{"compound": "Br₃I₃Rb₂Zr", "space_group": "#166", "system": "2 + 2 superlattice", "method": "HSE06 hybrid DFT", "calculated density [g cm⁻³]": 3.916, "average nearest-neighbor distance ⟨dNN⟩ [angstrom]": 2.991, "cell length a [angstrom]": 8.141, "c [angstrom]": 39.12, "avg. NN distance (I) [angstrom]": 2.875, "avg. NN distance (Br) [angstrom]": 2.609}
{"compound": "In2O", "system": "sheet, two layers, parallel, In over O", "method": "r2SCAN+D4", "vacuum work function [eV]": 4.26}
{"compound": "Co₂Pt", "space_group": "#62", "method": "DFT (PBEsol)", "cell length a [angstrom]": 5.142, "unit-cell edge length b [angstrom]": 3.676, "c [angstrom]": 7.692, "calculated density [g cm⁻³]": 14.30, "average nearest-neighbor distance ⟨dNN⟩ [angstrom]": 2.498, "mean Pt–neighbor distance (12 nearest neighbors) [angstrom]": 2.593}
{"compound": "rutile-type ZrO2", "space_group": "P42/mnm", "method": "DFT (PBEsol)", "remark": "doubtful", "electron effective mass m* [mₑ]": 0.78}
{"compound": "AsCuSSi", "space_group": "#160", "method": "r2SCAN meta-GGA", "cell volume per atom [Å^3/atom]": 19.0}
{"compound": "Cu2CrSbTe4", "space_group": "R-3m", "system": "1 + 1 superlattice", "method": "r2SCAN meta-GGA", "maximum local spin moment [Bohr magnetons]": 3.405}
{"compound": "LaO₄Ta", "space_group": "#13", "method": "SevenNet-0 (machine-learned potential)", "cell volume per atom [Å^3/atom]": 14.1, "experimental value": "LaO4Ta (Cmc21): volume = 13.72 Å³/atom (diffraction)"}
{"compound": "LaFePdSb2", "space_group": "P4/nmm", "method": "LAK", "electronic density of states near the Fermi level (within about 0.4 eV) [states/eV per atom]": 0.759}
{"compound": "Cd₂FeNiZn₄", "space_group": "#123", "method": "r2SCAN meta-GGA", "net spin moment [μ_B/atom]": 0.31}
{"compound": "ordered Pd₃Se₀.₅S₀.₅", "space_group": "#38", "system": "1 + 1 superlattice", "method": "r2SCAN meta-GGA", "electronic density of states near the Fermi level (within about 0.4 eV) [states/eV per atom]": 0.504}
{"compound": "SeTe₂", "system": "two-dimensional structure, two layers, parallel, Te over Se", "method": "r2SCAN+D3(BJ)", "calculated minimum direct energy gap [eV]": 0.652}
{"compound": "Ag2AlGaO4", "space_group": "R-3m", "system": "2 + 2 superlattice", "method": "r2SCAN meta-GGA", "electron effective mass m* [mₑ]": 0.47}